Simulation summary

orthorhombic Al2 Cu3 Zn1 in Cmmm, #65 by r2SCAN → density of states within about 0.4 eV of the Fermi energy 0.168 states/eV per atom, relative energy vs. Imma ordering -0.150 meV/atom
Ti2VTe4 in P-1, +2.4% biaxial strain in the (001) plane, other dimensions held by r2SCAN (remark: doubtful) → E(ε) − E(0) 10.34 meV/atom, mean in-plane normal stress in the tension-positive convention 2.617 GPa
L12 VCo3, +1.6% (001) biaxial strain by PET-OMat-S (machine-learned potential) → cell volume per atom 11 Å3/atom; vs experiment: unstrained VCo3 (P6/mmm): volume 11.21 Å³/atom (diffraction)
triclinic P1 S4 Sc1 in P-1, #2, -2.25% biaxial strain in (001), no Poisson relaxation by rMS-RPBEl (remark: doubtful) → harmonic mean of the directional hole effective masses 1.204 mₑ